Simulation summary

[PET-MAD-S 1.6 (machine-learned potential)] MgPd5Cd2 in I4/mmm (remark: without LO-TO splitting): maximum zone-center phonon frequency (no LO-TO splitting) = 258 cm^-1
[DFT-HSE06] GeCrF6 in R-3: maximum local spin moment = 3.685 μ_B
[DFT-HSE06] CO2 in P6222: mean atomic volume = 7.9 Å3/atom; vs experimental value: CO2 (Pa-3): volume = 14.82 Å³/atom (150 K, diffraction)
[DFT-r2SCAN] hexagonal WO3 in P6/mmm, -1% biaxial strain in the (11-20) plane: mean atomic volume = 14.8 Å3/atom; vs experimental value: unstrained WO3 (P6/mmm): volume = 14.99 Å³/atom (diffraction)
[DFT-PBEsol] TaZrSc6 in Pmm2: ΔE_f = 0.06 eV/atom
[DFT-r2SCAN] TiY3N in Pm-3m (remark: doubtful: two programs disagree under PBEsol): net magnetic moment μ = 0.79 μ_B/atom
[DFT-HSE06] LiCdBN2 in I-4m2, on the lattice of LiMgBN2: m_e* = 0.49 mₑ
[DFT-PBEsol] InV5 in Cmmm: Debye temperature from elastic constants = 443.3 K
[PET-OMat-S (machine-learned potential)] Pt5Al in Cmmm: Hill-averaged shear modulus G_H = 61.43 GPa, polycrystalline Young's modulus (Hill) = 168.9 GPa, Poisson's ratio (Voigt–Reuss–Hill average) = 0.375, polycrystalline longitudinal elastic wave velocity v_l = 4.104 km/s, transverse sound velocity v_t of the polycrystalline aggregate = 1.838 km/s, Debye temperature from elastic constants = 248.9 K
[CHGNet 0.3.0 (machine-learned potential)] CdGd3O in R-3m, -2% uniaxial strain along [0001]: mean atomic volume = 23.7 Å3/atom
[HLE17] Au2V in Cmcm, +3.6% isotropic strain within the (010) plane: density of electronic states g(E) within roughly 0.4 eV on either side of the Fermi level = 0.585 states/eV per atom, maximum local spin moment = 2.799 μ_B
[DFT-r2SCAN] Co6PtGe4 in P3m1, +1.5% biaxial strain in the (0001) plane: net magnetic moment μ = 0.62 μ_B/atom